PBEsol+D3 predicts that Al2As2GaSb (I-4m2) (+0.75% [100] uniaxial strain) has a calculated band gap of 0.8 eV. DFT-PBEsol predicts that scandium palladium silicide (ScPdSi) (P6_3/mmc) has a calculated band gap of 0.0 eV. Measurements on ScPdSi (Pnma) find a band gap of 0 eV (a metal, no gap). DFT-HSE06 predicts that HgS2Sn3Te2 (Cm) has a calculated band gap of 0.0 eV. DFT-HSE06 predicts that LaIr2Al2B (P4/mmm) has a calculated band gap of 0.0 eV. revPBE0 gives chalcopyrite CdSiAs2 (I-42d) a calculated band gap of 2.1 eV. Experimentally, it has a band gap of 1.55 eV (chalcopyrite). SG4 gives intermetallic Ag2Cu3 (C2/m) a calculated band gap of 0.0 eV. DFT-HSE06 predicts that magnesium zinc oxide (MgZn4O5) (I4/m) has a calculated band gap of 3.1 eV. In the lab, Mg0.2Zn0.8O (wurtzite, P63mc) shows a band gap of 3.58 eV (film, 300 K, UV-Vis transmittance and reflectance). DFT-PBEsol gives cesium scandium aluminum telluride (Cs2ScAlTe4) (C2) (biaxially strained by +3% in the (001) plane, cell otherwise fixed) a calculated band gap of 1.9 eV. LC-ωPBE predicts that Ge2I6V (C2/m) has a calculated band gap of 6.3 eV. HISS predicts that Cs2Na2TiTe4 (C222) has a calculated band gap of 2.3 eV. HSE12s predicts that strontium indium selenide (SrIn2Se4) (I422) has a calculated band gap of 2.7 eV. DFT-r2SCAN predicts that Cu2NaPS3Se (Cm) has a calculated band gap of 1.8 eV. DFT-r2SCAN predicts that YNiP2 (I-4m2) has a calculated band gap of 0.0 eV. PBEsol+D3 predicts that magnesium copper indium selenide (Mg2CuInSe4) (I-42m) has a calculated band gap of 0.7 eV. DFT-r2SCAN predicts that lithium samarium sulfide (LiSmS2) (R-3m) has a calculated band gap of 0.0 eV. HISS predicts that Al2As2InP (Cm) has a calculated band gap of 2.2 eV.